First-principles data

| crystal | symmetry | case | method | remark | result | experiment |
|---|---|---|---|---|---|---|
| KCoGe3O8 | C2 | - | PBE+U | - | largest spin moment on one atom 3.050 μB | - |
| EuTiO3 | Pm-3m | at 3 GPa | PBEsol | - | largest spin moment on one atom 6.490 μB | - |
| VO$_2$ | #141 | - | HSEsol | - | largest spin moment on one atom 1.022 μB | - |
| VCsBr$_3$ | #194 | ε$_{biax}$ = +1.5% in the (10$\bar{1}$0) plane | HSE06+D3(BJ) | not the ground state | largest spin moment on one atom 2.558 μB | unstrained VCsBr3 (CsNiCl3 type, P63/mmc): ordered moment = 1.87 μB (for V, neutron diffraction) |
| hexagonal perovskite NiRbCl$_3$ | - | -1% [0001] uniaxial strain | PBE | - | largest spin moment on one atom 1.485 μB; energy relative to the unstrained cell 0.517 meV/atom; uniaxial stress, positive in tension -0.488 GPa | unstrained NiRbCl3 (hexagonal, P63/mmc): ordered moment = 1.5 μB (for Ni, 4.2 K) |
| MnSr$_3$Ge$_2$O$_9$ | #15 | - | PBE+U | - | largest spin moment on one atom 2.980 μB | - |
| VLiO$_3$ | #15 | - | r2SCAN | - | largest spin moment on one atom 0.000 μB | - |
| CoLiPO$_4$ | #82 | - | HSE06 | - | largest spin moment on one atom 2.708 μB | CoLiPO4 (olivine, orthorhombic, Pnma): ordered moment = 3.54 μB (single crystal, for Co, 2 K, single-crystal neutron diffraction) |
| Mo6Mn2Co4C | Fd-3m | - | PBE | - | largest spin moment on one atom 0.930 μB | - |
| FeBi$_2$AlO$_6$ | #146 | in the ScBi$_2$FeO$_6$ lattice | PBE | - | largest spin moment on one atom 3.699 μB | - |
| H$_2$PbCr$_2$As$_2$O$_{10}$ | #12 | - | PBE | - | largest spin moment on one atom 2.817 μB | - |
| ZnGdPO | #166 | - | PBE | - | largest spin moment on one atom 6.880 μB | - |
| Sr2Lu2MnO6 | Cmce | - | PBE+U | - | largest spin moment on one atom 4.300 μB | - |
| CrAgS$_2$ | #160 | moments aligned ferromagnetically | AM05 | - | largest spin moment on one atom 2.618 μB | CrAgS2 (R3m): ordered moment = 2.66 μB (for Cr, 1.5 K, neutron powder diffraction) |
| Cd2BiVO6 | Cmc21 | - | PBE+U | - | largest spin moment on one atom 0.000 μB | - |
| NbFeBa$_2$O$_6$ | #139 | - | PBEsol | - | largest spin moment on one atom 3.789 μB | - |
| In$_2$Co$_9$La | #127 | - | PBE | - | largest spin moment on one atom 1.470 μB | - |
| NiFe$_2$Rb$_5$O$_6$ | #122 | - | r2SCAN | - | largest spin moment on one atom 3.330 μB | - |
| beta-CoSO$_4$ | - | - | PBE+U | - | largest spin moment on one atom 2.760 μB | ordered moment = 3.84 μB (β, for Co, 4.2 K, neutron diffraction) |
| GaNiLi$_2$F$_7$ | #46 | - | PBE+U | - | largest spin moment on one atom 1.840 μB | - |
| Cs4CaMn3F12 | R-3m | - | r2SCAN | - | largest spin moment on one atom 4.610 μB | - |
| MnBr$_2$ | #12 | - | rev-vdW-DF2 | - | largest spin moment on one atom 4.369 μB | MnBr2 (CdI2 type, P-3m1): ordered moment = 5 μB (for Mn) |
| HfFe$_2$BaO$_6$ | #146 | - | PBEsol | - | largest spin moment on one atom 3.548 μB | - |
| Zr6Co7Sn16 | Fm-3m | - | PBE | - | largest spin moment on one atom 0.620 μB | - |
| α-MnTe | - | ε$_{biax}$ = -2% in the (0001) plane | HSE06 | - | largest spin moment on one atom 4.379 μB | unstrained MnTe (NiAs type, P63/mmc): ordered moment = 5 μB (for Mn) |
| CrSBr | #59 | AFM stacking of FM (110) layers | r2SCAN | - | largest spin moment on one atom 2.821 μB | CrSBr (orthorhombic FeOCl-type, Pmmn): ordered moment = 3.09 μB (for Cr, 1.8 K, neutron powder diffraction) |
| GdCl$_3$ | #176 | +1% [0001] uniaxial strain | PBEsol | - | largest spin moment on one atom 6.792 μB; energy relative to the unstrained cell 0.276 meV/atom; uniaxial stress, positive in tension 0.383 GPa | - |
| V$_2$Nb$_2$BaO$_{11}$ | #166 | - | PBE+U | - | largest spin moment on one atom 0.000 μB | - |
| MoOS | #216 | - | WC | - | largest spin moment on one atom 1.493 μB | - |
| SnCu$_3$CdSiO$_8$ | #160 | - | PBE | - | largest spin moment on one atom 0.595 μB | - |
| V$_4$SrO$_7$ | #15 | - | r2SCAN | - | largest spin moment on one atom 1.930 μB | - |
| BaMnWSnO6 | F-43m | - | PBE | - | largest spin moment on one atom 4.264 μB | - |